DD-RSH-CAM+SOC gives CdGe2Br6 (C2/m) a computed minimum direct energy gap of 3.937 eV.

evGW0@r²SCAN gives Ca2SnGeS4 (P2/m) (in the Ca2SnGeSe4 lattice) a computed minimum direct energy gap of 2.139 eV.

hybrid DFT (HSE06) gives Mg6S2Te3Se (Cm) a computed minimum direct energy gap of 2.457 eV and a hole conductivity effective mass (directional harmonic mean) of 0.487 m_0.

hybrid DFT (HSE06) gives GaAl3P2Sb2 (R3m) (+1.2% shear strain between [11-20] and [1-100]) a computed minimum direct energy gap of 0.490 eV, an E_strain of 0.482 meV/atom and a tangential stress of 0.521 GPa.

HSE06+D3(BJ) predicts that Mo2W2Se7S (Cm) has a computed minimum direct energy gap of 1.529 eV.

DD-RSH-CAM gives MgCd2WO6 (R3) (at 10 GPa) a computed minimum direct energy gap of 5.218 eV.

hybrid DFT (HSE06) predicts that Na2ZnSiS4 (I-4) has a computed minimum direct energy gap of 4.446 eV.

Measurements on unstrained MgSe (zincblende, F-43m) find a band gap of 4.0 eV. DD-r²SCANH gives B1 MgSe ([001] axis strained uniaxially by +2.4%) a computed minimum direct energy gap of 4.041 eV.

In experiments on GaAl2N3 (alloy, P63mc), the band gap is 4.87 eV (film, optical transmittance and reflectance). hybrid DFT (HSE06) predicts that GaAl2N3 (Imm2) (under 10 GPa) has a computed minimum direct energy gap of 4.642 eV.

HSE12 predicts that CdGaAsS (R3m) ((0001)-plane biaxial strain: +2%) has a computed minimum direct energy gap of 1.543 eV.

DFT-PBEsol gives K2CdSiSe4 (I-42m) (in the K2CdSiTe4 lattice) a computed minimum direct energy gap of 1.892 eV.

In experiments on SrAl4O7 (C2/c), the optical gap is 5.11 eV (powder, doped with 15% Dy3+, combustion synthesis, UV absorption). CAM-B3LYP gives SrAl4O7 (C2/c) ((001)-plane biaxial strain: -1%) a computed minimum direct energy gap of 8.959 eV.

DSH gives ordered CaAs0.25P2.75 (P1) ((100)-plane biaxial strain: -1%) a computed minimum direct energy gap of 2.153 eV.

hybrid DFT (HSE06) predicts that MgZnC4N4S4 (I-4) has a computed minimum direct energy gap of 5.472 eV.

HISS gives Pb3Sn2Se5 (R-3m) a computed minimum direct energy gap of 0.369 eV.

HSE03 gives HfSn2GeO8 (Cmmm) a computed minimum direct energy gap of 3.404 eV.